{"formula": "ordered In0.25Ga0.75As", "sg": "Pm, no. 6", "xc": "HSE", "atomic volume [Å³/atom]": 24.3}
{"formula": "Bi2CuAgS2Te2", "sg": "C2, no. 5", "xc": "HSE", "atomic volume [Å³/atom]": 30.1}
{"formula": "wurtzite carborundum", "case": "[1-100] axis strained uniaxially by +1.6%", "expt.": "unstrained SiC (P63mc): volume = 10.34 Å³/atom (diffraction)", "xc": "GGA-PBEsol", "atomic volume [Å³/atom]": 10.5}
{"formula": "VTi2B6", "sg": "P6/mmm, no. 191", "xc": "GGA-PBEsol", "atomic volume [Å³/atom]": 8.1}
{"formula": "Ru3TaB", "sg": "Pm-3m, no. 221", "xc": "SevenNet-0 (machine-learned potential)", "atomic volume [Å³/atom]": 13.5}
{"formula": "L12 SnPt3", "expt.": "volume = 16.00 Å³/atom (diffraction)", "xc": "HSE12s", "atomic volume [Å³/atom]": 16.1}
{"formula": "Sn2Zn3S3Se2", "sg": "R3m, no. 160", "case": "under an applied pressure of 2 GPa", "xc": "optB88-vdW", "remark": "doubtful: it relaxed to a cell whose proportions differ from the given one's by over 8%", "atomic volume [Å³/atom]": 22.8}
{"formula": "SiH3Br", "sg": "Cmc21", "case": "at 2 GPa", "xc": "LDA", "atomic volume [Å³/atom]": 13.1}
{"formula": "Pb2AcNaS4", "sg": "I4/mmm, no. 139", "xc": "r²SCAN", "atomic volume [Å³/atom]": 26.8}
{"formula": "Ni2IrRuSi8", "sg": "P4/mmm, no. 123", "xc": "GGA-PBEsol", "atomic volume [Å³/atom]": 14.0}
{"formula": "IrRhAgGa", "sg": "F-43m", "xc": "PET-OMAD-S (machine-learned potential)", "atomic volume [Å³/atom]": 14.4}
{"formula": "Ni2CuAl3", "sg": "Cmmm", "xc": "HISS", "atomic volume [Å³/atom]": 12.0}